Simulation summary

Task: estimate the DFT-r2SCAN result for LuNi4Al8 (space group I4/mmm).
Answer: volume 13.9 Å³ per atom

Q: What does r2SCAN+U+rVV10 give for YMnO3 (space group P21/c)?
A: The largest atomic magnetic moment is 3.22 Bohr magnetons, the μ_0M_s is 0.00 T and the energy by which FM order is favored over the best competing order is -49.1 meV per magnetic atom.
Measurements on YMnO3 (hexagonal, P63cm) find an ordered moment of 3.3 μB (for Mn, 10 K, neutron powder diffraction) and a saturation moment per atom of 0.04 μB (in a saturating field, average per Mn over oxygen-deficient strained film on Al2O3 with coexisting ferromagnetic and antiferromagnetic regions, SQUID magnetometry).

Task: estimate the r2SCAN+rVV10 result for ThAsSe (space group P4/nmm).
Answer: calculated band-gap energy 0.00 eV
Measurements on it find a band gap of 0 eV (metallic, no gap).

Q: What does DFT-r2SCAN give for Li2Th2Co15 (space group R-3m)?
A: The calculated band-gap energy is 0.00 eV.

Task: estimate the r2SCAN+rVV10 result for YVI6 (space group R-3).
Answer: volume 36.4 Å³ per atom

Task: estimate the DFT-r2SCAN result for Fe5Ge2Te2 (space group P-3m1).
Answer: formation energy from the elements -0.03 eV/atom

Q: What does r2SCAN linear response, mean field give for Ni3Se2S (space group Cmcm)?
A: The T_N^MFA (linear response) is 735 K.

Q: What does r2SCAN+U give for Pb2FeO2(PO4) (space group Cmcm)?
A: The magnetic moment is 0.00 μB/atom.

Q: What does DFT-HSE06 give for K2CuTaSe4 (space group P-42m)?
A: The magnetic moment is 0.00 μB/atom.

Task: estimate the DFT-r2SCAN result for Li2RhF7 (space group C2/c).
Answer: first-stage gravimetric F2 release capacity 7.6 %

Q: What does r2SCAN+U give for FeTiBr4 (space group P2/m)?
A: The calculated direct band gap is 1.54 eV.

Q: What does DFT-PBE give for V7Be (space group Pm-3)?
A: The volume is 13.0 Å³ per atom.

Task: estimate the DFT-r2SCAN result for Hf4GaP (space group P4/mcc).
Answer: volume 18.5 Å³ per atom

Q: What does DFT-r2SCAN give for cerium phosphate (space group I41/a)?
A: The volume is 12.1 Å³ per atom.
When CePO4 (P21/c) is measured, the volume is 12.45 Å³/atom (diffraction).

Q: What does DFT-PBE give for GdAlSi (space group I41md)?
A: The largest atomic magnetic moment is 7.01 Bohr magnetons, the μ_0M_s is 0.00 T, the modulus of the electron spin polarization P(E_F) is 0.0 % and the energy by which FM order is favored over the best competing order is -11 meV per magnetic atom.

Q: What does DFT-r2SCAN give for RbAgSe (space group P63/mmc)?
A: The mass per unit volume is 5.08 g/cc, the signed distance to the hull of all other phases (positive above) is -30 meV per atom and the E_coh is 2.86 eV/atom.